Calculated properties

[PBE+D3(BJ)] WMo2S4Se2 (#8), free-standing 2D crystal, layer count 2 (remark: doubtful): electron affinity χ = 3.9 eV
[r2SCAN meta-GGA] rock-salt AgCl, (001)-oriented surface, thickness t = 5.4 Å: electron affinity χ = 4.0 eV [experiment: AgCl (Fm-3m): electron affinity 3 eV]
[HSE06@PBE] orthorhombic tridymite (SiO2) (#20), (110)-oriented surface, thickness t = 8.8 Å: electron affinity χ = 3.9 eV [experiment: SiO2 (amorphous): electron affinity 0.9 eV (298 K)]
[revPBE] cubic Ag2O, (111)-oriented surface, thickness t = 5.4 Å: electron affinity χ = 4.6 eV
[DFT (PBEsol)] Cd2MnS3 (Imm2), (010) surface, 12.1 Å film: electron affinity χ = 4.5 eV
[WC] K2Au2GeSe4 (#70), (010)-oriented surface, thickness t = 14.0 Å: electron affinity χ = 3.6 eV
[HSE06@PBE] SnSeS (Imma), (110) surface, 13.5 Å film: electron affinity χ = 5.2 eV
[DFT (PBE)] antifluorite Li2S, (111)-oriented surface, thickness t = 16.5 Å: electron affinity χ = 1.0 eV
[revPBE] tetragonal HfO2, (100)-oriented surface, thickness t = 8.9 Å: electron affinity χ = 1.3 eV [experiment: HfO2 (phase not stated): electron affinity 2.7 eV]
[optB88-vdW] WMoSe4 (#59), free-standing 2D crystal, number of layers: 1: electron affinity χ = 3.8 eV
[r2SCAN meta-GGA] YScN2 (#129), (100)-oriented surface, thickness t = 10.1 Å: electron affinity χ = 2.2 eV
[HSE06@PBE] orthorhombic SnSe (#62), free-standing 2D crystal, layer count 2: electron affinity χ = 3.4 eV [experiment: SnSe (orthorhombic (GeS-type, Pnma)): electron affinity 4.03 eV ((100) face, photoemission plus optical absorption)]
[PBE+D3(BJ)] CaAsTe3 (#148), free-standing 2D crystal, number of layers: 1: electron affinity χ = 4.7 eV
[TPSS] Si3H, sheet: electron affinity χ = 3.7 eV
[rev-vdW-DF2] SnZnS2 (#160), free-standing 2D crystal, number of layers: 1 (remark: doubtful): electron affinity χ = 4.5 eV
[DFT (PBEsol)] Bi5SbTe9, sheet: electron affinity χ = 4.4 eV